double perovskite Ba₂EuSbO₆
functional: B3LYP
calculated Eg^dir: 3.53 eV

orthorhombic I
functional: vdW-DF-cx
calculated Eg^dir: 1.10 eV
observed: band gap = 1.3 eV

MnV₂O₄ (space group Fd3̄m)
functional: PBE+U
calculated Eg^dir: 1.60 eV

BeBr2 (space group Ibam)
functional: HSE06 hybrid DFT
calculated Eg^dir: 6.54 eV

cristobalite-type BPO4 (space group I-4), on the r2SCAN structure
functional: mTASK
calculated Eg^dir: 11.14 eV

WOCl₄ (space group I4)
functional: r2SCAN, corrected for spin-orbit coupling
calculated Eg^dir: 2.27 eV

Bi₂CdS₄ (space group C2/m), geometry: r2SCAN-rVV10
functional: CAM-B3LYP
calculated Eg^dir: 4.57 eV

wolframite-type MnMoO₄
functional: r2SCANh
calculated Eg^dir: 2.34 eV

BaAg₂SnS₄ (space group I222)
functional: HSE06 hybrid DFT
calculated Eg^dir: 2.10 eV

BiSeI (space group Pnma)
functional: HSE06 hybrid DFT
remark: it relaxed far from the starting structure
calculated Eg^dir: 2.30 eV
observed: BiSeI (Pnma): smallest direct gap = 1.39 eV (film, room-temperature photoluminescence peak)

Rb₅Li₆B₁₁O₂₂ (space group C2), at the r2SCAN geometry
functional: DD-r2SCANH with spin-orbit coupling
calculated Eg^dir: 8.75 eV

InVO₄-III, at the r2SCAN geometry
functional: HISS
calculated Eg^dir: 5.48 eV

NiO (space group Fm-3m)
functional: HSE06+D3
remark: D3 may have made this false
calculated Eg^dir: 5.02 eV
observed: NiO (R-3m): band gap = 4.0 eV (powder, O K-edge x-ray emission and absorption)

NaSb (space group P2₁/c)
functional: HSE06+D3
calculated Eg^dir: 1.13 eV
observed: band gap = 0.8 eV (monoclinic, approximate)

CsBi₃Se₅ (space group Pnma), geometry: r2SCAN-rVV10
functional: HISS
calculated Eg^dir: 1.80 eV

β-CdP₂ (space group P4₃2₁2)
functional: HSE06 hybrid DFT
calculated Eg^dir: 2.30 eV
observed: band gap = 2.06 eV (single crystal, 300 K)

K₂Mo₂O₇ (space group P1̄)
functional: HSEsol
calculated Eg^dir: 5.00 eV

double perovskite Cs₂NaBiCl₆, geometry: r2SCAN-rVV10
functional: HSE06 with spin-orbit coupling
calculated Eg^dir: 4.04 eV

Na₂SrGeS₄ (space group R3c)
functional: RPBE
calculated Eg^dir: 2.60 eV
observed: band gap = 3.8 eV (powder, optical absorption edge)

Cs₂In₂(Te₄O₁₀)(TeO₃)₂ (space group P1̄), at the r2SCAN geometry
functional: G₀W₀@PBE
calculated Eg^dir: 5.01 eV

La3CuO2S3 (space group Pnma)
functional: r2SCAN0
calculated Eg^dir: 2.76 eV

NaB₁₅ (space group Imma)
functional: r2SCAN0
calculated Eg^dir: 1.31 eV

KNb3O8 (space group Cmcm), on the r2SCAN structure
functional: QSGW
calculated Eg^dir: 5.99 eV

olivine Cd₂GeO₄, at the r2SCAN geometry
functional: G₀W₀@PBE
calculated Eg^dir: 2.92 eV

chalcopyrite CuAlS₂ (space group I4̄2d)
functional: HSEsol
calculated Eg^dir: 3.07 eV
observed: band gap = 3.5 eV (optical absorption and thermoreflectance)

sulvanite Cu₃NbS₄ (space group P4̄3m), at the r2SCAN geometry
functional: PBEsol-1/2
calculated Eg^dir: 2.71 eV

Ba(N₃)₂ (space group P2₁/m)
functional: B3LYP
calculated Eg^dir: 5.44 eV

Cs₂CdSn₃Se₈ (space group P2₁2₁2₁)
functional: vdW-DF2
calculated Eg^dir: 0.77 eV
observed: band gap = 2.16 eV (orthorhombic)

vacancy-ordered double perovskite Cs₂SnBr₆ (space group Fm3̄m), geometry: r2SCAN-rVV10
functional: G₀W₀@r2SCAN
calculated Eg^dir: 3.66 eV

alpha-FeP4 (space group P21/c)
functional: vdW-DF3-opt2
calculated Eg^dir: 0.93 eV
observed: band gap = 0.32 eV (monoclinic, 300 K, thermal gap, twice the resistivity activation energy, resistivity vs temperature)

MoI₂ (space group Cmce)
functional: r2SCANh
calculated Eg^dir: 2.55 eV

CuN3 (space group I41/a)
functional: MS2
calculated Eg^dir: 1.18 eV
observed: band gap = 4.17 eV